Formula  Space group  Case  Functional  Remark  Result  expt.
MoAl  Pmma  -  PBEsol  -  density of states within about 0.2 eV of the Fermi energy 0.575 states/eV per atom; average Fermi velocity 5.364 10⁵ m/s; free-carrier plasma energy averaged over all directions 5.877 eV; mean ρ_0 × λ over crystal directions 8.855 10⁻¹⁶ Ω m²  -
Mo3Ti  Immm  -  HSE06  -  density of states within about 0.2 eV of the Fermi energy 0.480 states/eV per atom; average Fermi velocity 5.922 10⁵ m/s  -
L10 FePt  P4/mmm  +3% uniaxial strain along [100], other dimensions held  r²SCAN-L  -  density of states within about 0.2 eV of the Fermi energy 0.701 states/eV per atom; average Fermi velocity 4.745 10⁵ m/s; degree of spin polarisation around E_F -51.75 %; largest local spin magnetic moment μ_spin 3.080 μ_B; E(ε) − E(0) 10.70 meV/atom; uniaxial stress (tension positive) 9.463 GPa  FePt (P4/mmm): ordered moment 2.8 μB (for Fe, by neutron diffraction, on a bulk sample)
Y3AgAl3Ge2  P-62m  -  OFR2  -  density of states within about 0.2 eV of the Fermi energy 0.440 states/eV per atom  -
Zn2RuZr3  P4/mmm  -  HSE06  -  density of states within about 0.2 eV of the Fermi energy 0.205 states/eV per atom; shear modulus (VRH average) 66.99 GPa; Hill-averaged Young's modulus 172.5 GPa; single-crystal elastic constant C11 233.8 GPa; single-crystal elastic constant C12 89.65 GPa; single-crystal elastic constant C13 101.7 GPa  -
CuTi2  P21/m  -  PBEsol  -  density of states within about 0.2 eV of the Fermi energy 1.097 states/eV per atom; shear modulus (VRH average) 35.96 GPa; Hill-averaged Young's modulus 98.87 GPa; ν_VRH 0.375; polycrystalline longitudinal sound velocity 5.463 km/s; transverse wave speed c_T in a polycrystalline solid 2.445 km/s  -
ZnAu2Ti  P4/mmm  -  HISS  -  density of states within about 0.2 eV of the Fermi energy 0.511 states/eV per atom; average Fermi velocity 6.075 10⁵ m/s  -
MoRu2  P-6m2  -  HSE06  -  density of states within about 0.2 eV of the Fermi energy 0.715 states/eV per atom  -
ZnCo4Nb3  R-3m  -  r2SCAN  -  density of states within about 0.2 eV of the Fermi energy 0.463 states/eV per atom; degree of spin polarisation around E_F 88.59 %; largest local spin magnetic moment μ_spin 1.528 μ_B  -
RuTi3CN  Amm2  -  r2SCAN  -  density of states within about 0.2 eV of the Fermi energy 0.728 states/eV per atom  -
PdKS6Br  P312  -  PBEsol  -  density of states within about 0.2 eV of the Fermi energy 0.730 states/eV per atom  -
CoMoN2  P63/mmc  -  r2SCAN  -  density of states within about 0.2 eV of the Fermi energy 0.062 states/eV per atom; degree of spin polarisation around E_F -38.44 %; largest local spin magnetic moment μ_spin 2.510 μ_B  -
Zr5Ru  Cmmm  on the lattice of Nb5Ru  HSE06  -  density of states within about 0.2 eV of the Fermi energy 0.746 states/eV per atom  -
ZnCuYLa  P4mm  cell parameters taken from LaYAuZn  HSE06  -  density of states within about 0.2 eV of the Fermi energy 0.762 states/eV per atom; average Fermi velocity 3.682 10⁵ m/s  -
Cs2ZnF5  P4/mmm  -2% biaxial strain in the (001) plane  MS-PBEl  doubtful: the average over energy may be far from the value at the Fermi level itself, and can even change the other way  density of states within about 0.2 eV of the Fermi energy 0.875 states/eV per atom  -
AgPd2Sc  P4/mmm  -  PBEsol  -  density of states within about 0.2 eV of the Fermi energy 0.326 states/eV per atom; average Fermi velocity 2.508 10⁵ m/s; shear modulus (VRH average) 61.32 GPa; Hill-averaged Young's modulus 162.1 GPa; single-crystal elastic constant C11 210.2 GPa; single-crystal elastic constant C12 112.5 GPa  -